ordered In0.5Al0.5P [#160] / DFT-PBEsol / lowest ω_opt(Γ) (< 0 if imaginary) 46.26 cm^-1 / ⟨ε∞⟩ 9.504 / long-wavelength index of refraction (isotropic average) 3.083; vs measured: In0.5Al0.5P (alloy, F-43m): refractive index = 2.9251 (film, at 1735.21 nm, spectroscopic ellipsometry at 1.735 µm)
Ti3S5Se [#146] / rVV10 (remark: without LO-TO splitting) / highest phonon wavenumber at q = 0 (without LO–TO splitting) 342 cm^-1
CuAuAl2S4 [I-4] / MVS / electron effective mass m* 0.25 m0
Sr3Ga2O6 [#139] / evGW0@r²SCAN / computed Eg 3.1 eV
Ga4SiO8 [#12], +1.5% biaxial strain in the (001) plane / DFT-PBEsol / static dielectric constant ε0 12
SrSnV2O8 [#164], -1.5% biaxial strain in the (11-20) plane / DFT-r2SCAN / lowest ω_opt(Γ) (< 0 if imaginary) -50.80 cm^-1 / ⟨ε∞⟩ 3.459 / long-wavelength index of refraction (isotropic average) 1.860
TaIr [#62] / DFT-PBEsol / shear sound speed (polycrystalline) 2.220 km/s / ΘD (elastic) 295.1 K
CsKTiF6 [P312] / PET-MAD-S 1.6 (machine-learned potential) / E_f -3.5 eV per atom
MoRu [#51] / DFT (LDA) / mean density of states in a window of roughly ±0.2 eV centred on EF 1.202 states/eV per atom
Li2GeSSe2 [#36] / DFT-HSE06 / lowest ω_opt(Γ) (< 0 if imaginary) 56.90 cm^-1
Na2TlPO4 [#44] / mTASK / hole effective mass mh* harmonically averaged over directions 1.190 m0
In2LuAlS6 [#146] / MACE-MPA-0 (machine-learned potential) / elastic stiffness constant C44 29.65 GPa / Poisson's ratio (Hill) 0.327 / longitudinal sound speed in the polycrystalline material 4.937 km/s / shear sound speed (polycrystalline) 2.501 km/s / ΘD (elastic) 300.3 K
Cd3SSeTe [#156] / DFT-PBEsol / ρ 6.961 g/cm³ / nearest-neighbor distance averaged over all atoms 2.798 Å / cell length a 3.987 Å / unit-cell parameter c 9.981 Å / average distance from the Cd site to its first coordination shell 2.848 Å
ordered Si0.1Ge0.9 [#119], +1.6% uniaxial strain along [110] / DFT-HSE06 / average volume per atom 23 A^3/atom
Mg2GeSe4 [#227], at 3 GPa / DFT-PBEsol (remark: without LO-TO splitting) / highest phonon wavenumber at q = 0 (without LO–TO splitting) 329 cm^-1
MgY3N [#221], +3% biaxial strain in the (001) plane, other dimensions held / optB86b-vdW / strain energy per atom 20.42 meV atom⁻¹ / ⟨σ∥⟩ (tension positive) 4.465 GPa